Formula, Space group, System, Functional, Remark, Result, measured
α-magnesium pyrovanadate, -, uniaxial strain ε = -2% along [010], N12, -, volume 11.4 Å^3/atom, unstrained Mg2V2O7 (P21/c): volume = 11.74 Å³/atom (diffraction)
BaFe4O7, P63/m, "+2.25% uniaxial strain along [1-100], other dimensions held", HSE06, not the ground state, maximum spin magnetic moment on a single atom 4.214 μ_B; strain-induced change in total energy 4.450 meV per atom; stress along the uniaxial loading direction (positive for tension) 4.595 GPa, -
SnS2, R-3m, +1.5% biaxial strain in the (10-10) plane, r²SCAN+D3(BJ), -, volume 23.5 Å^3/atom, -
orthorhombic CuIrNiAl, #47, -, PET-OMat-S (machine-learned potential), -, B0 194 GPa, -
orthorhombic TiPt₃Au₂, #65, -, HSE06, -, formation energy per atom -0.54 eV/atom, -
C22H32S4, P-1, -, HSE06+D3(BJ), doubtful: it includes the strain energy of another functional's geometry, formation energy per atom -0.11 eV/atom, -
hexagonal gadolinium oxide, -, -, rigid-ion Morse (force field), -, volume 14.9 Å^3/atom, Gd2O3 (Ia-3): volume = 15.70 Å³/atom (diffraction)
triclinic CH₃F₂NOS, #2, -, rVV10, doubtful, mh* (harmonic average over directions) 5.762 mₑ, -